Sn2CrO6 [P42/mnm] by DFT-LDA → N(E) within ~0.4 eV of E_F 0.257 states/eV per atom, spin polarization ratio near the Fermi energy 99.67 %, largest atomic spin magnetic moment 1.932 μ_B
In3AsSb2 [P-3m1], 33% unlike-species pairs, P-3m1 ordering by GGA-PBEsol → N(E) within ~0.4 eV of E_F 0.526 states/eV per atom
TaZrMg2N4 [Imma], 62% unlike-species pairs, Imma ordering by r²SCAN+SOC → N(E) within ~0.4 eV of E_F 0.136 states/eV per atom
PbNi9Fe2 [P4/mmm] by r²SCAN → N(E) within ~0.4 eV of E_F 0.570 states/eV per atom, spin polarization ratio near the Fermi energy -48.88 %, G_Hill 86.43 GPa, Young's modulus (Voigt–Reuss–Hill average) 224.8 GPa, single-crystal elastic constant C11 274.1 GPa, single-crystal elastic constant C12 149.7 GPa
Ga6AlSb6As [R3m], at 2 GPa by GGA-PBEsol → N(E) within ~0.4 eV of E_F 0.053 states/eV per atom
Au2SnSb [Fd-3m] by r²SCAN (remark: doubtful: the k-mesh, or the interpolation on it, may be too coarse) → N(E) within ~0.4 eV of E_F 0.401 states/eV per atom
PdPt2Fe8Mn [Amm2], sheared by +6.75% between the [001] and [010] axes by HSE (remark: not the ground state; doubtful: the cells may differ in a second way, such as a distortion that only some of them made, so their differences needn't come from the stated change) → N(E) within ~0.4 eV of E_F 0.373 states/eV per atom
HfZnLaAs3 [P21/m], ε_[001] = +2.4%, uniaxial by r²SCAN → N(E) within ~0.4 eV of E_F 0.109 states/eV per atom, strain-induced change in total energy 3.305 meV per atom, longitudinal stress in uniaxial tension (+) or compression (−) 1.762 GPa
Sc5Ge3 [P63/mcm], +2.4% strain along the [1-100] axis, no transverse cell relaxation by HISS → N(E) within ~0.4 eV of E_F 0.405 states/eV per atom, strain-induced change in total energy 7.781 meV per atom, longitudinal stress in uniaxial tension (+) or compression (−) 5.050 GPa
Ni3PdZr3P4 [Pm] by r²SCAN → N(E) within ~0.4 eV of E_F 0.322 states/eV per atom
Zn2Cu2Mg3P4 [P-3m1], ε_[11-20] = -2.4%, uniaxial by GGA-PBEsol → N(E) within ~0.4 eV of E_F 0.082 states/eV per atom, strain-induced change in total energy 3.982 meV per atom, longitudinal stress in uniaxial tension (+) or compression (−) -3.155 GPa
Al2In2SeS3 [Cm], 40% unlike-species pairs, Cm ordering by vdW-DF-cx → N(E) within ~0.4 eV of E_F 0.082 states/eV per atom
Nb3WTi2C6 [C2/m] by r²SCAN → N(E) within ~0.4 eV of E_F 0.334 states/eV per atom
Ge4Si5C3 [P3m1], -0.8% biaxial strain parallel to (0001) by LAK → N(E) within ~0.4 eV of E_F 0.085 states/eV per atom
Al5Ga3N7Sb [P3m1] by AM05 → N(E) within ~0.4 eV of E_F 0.078 states/eV per atom
Pd5Mn [Amm2] by SOGGA → N(E) within ~0.4 eV of E_F 1.303 states/eV per atom, largest atomic spin magnetic moment 3.822 μ_B
Al6MoNb [Cmmm] by HSE → N(E) within ~0.4 eV of E_F 0.268 states/eV per atom
Co2B [Pnma] by OFR2 → N(E) within ~0.4 eV of E_F 0.914 states/eV per atom, spin polarization ratio near the Fermi energy -22.70 %, largest atomic spin magnetic moment 1.051 μ_B; vs lab value: Co2B (tetragonal CuAl2-type, I4/mcm): ordered moment 0.8 μB (for Co)
WNb [Cmmm] by GGA-PBEsol → N(E) within ~0.4 eV of E_F 0.721 states/eV per atom
InNi2 [Pnma] by r²SCAN → N(E) within ~0.4 eV of E_F 0.738 states/eV per atom
PbGaAlZnLa [P4mm], lattice parameters set to LaZnAlGaGe values by r²SCAN → N(E) within ~0.4 eV of E_F 0.417 states/eV per atom
Y6SiGe5 [C2] by GGA-PBEsol → N(E) within ~0.4 eV of E_F 0.521 states/eV per atom
Zn2Au2Pb3P4 [P-3m1], sheared by +3.6% between the [11-20] and [0001] axes by GGA-PBEsol → N(E) within ~0.4 eV of E_F 0.198 states/eV per atom, strain-induced change in total energy 2.554 meV per atom, shear stress σ_s 1.062 GPa
Ga2ZrHf [C2] by r²SCAN → N(E) within ~0.4 eV of E_F 0.538 states/eV per atom